Compound & Space group & measured & Functional & V/N [Å³ per atom] \\
\hline
tetradymite-type Sb$_{2}$Te$_{2}$Se & R$\bar{3}$m, rhombohedral & volume 30.32 Å³/atom (302 K, diffraction) & revPBE+D3 & 28.9 \\